First-principles data

crystal  space group  system  functional  remark  result  experimental value
hexagonal Pd3Co3GeSi2  P-6  no spin  PW91  doubtful  mean density of states in a window of roughly ±0.4 eV centred on EF 0.932 states/eV per atom  -
hexagonal V2TaMoP4  P-6m2  -2% biaxial strain in the (0001) plane  DFT-PBE  -  mean density of states in a window of roughly ±0.4 eV centred on EF 0.390 states/eV per atom; ΔE vs. the undeformed cell 10.33 meV per atom; half-trace of the in-plane stress tensor (compression negative) -5.870 GPa  -
Cr2As  P4/nmm  -1% biaxial strain in the (001) plane  DFT (r2SCAN)  doubtful  mean density of states in a window of roughly ±0.4 eV centred on EF 0.752 states/eV per atom; largest single-site spin moment (m_max) 2.251 μB  unstrained Cr2As (P4/nmm): ordered moment = 1.34 μB (for Cr, neutron diffraction)
orthorhombic SrCaNi5Zn5  Cmm2  +1.5% uniaxial strain along [100]  DFT-PBE  -  mean density of states in a window of roughly ±0.4 eV centred on EF 0.586 states/eV per atom; ΔE vs. the undeformed cell 0.942 meV per atom; applied uniaxial stress (σ > 0 for tension) 1.404 GPa  -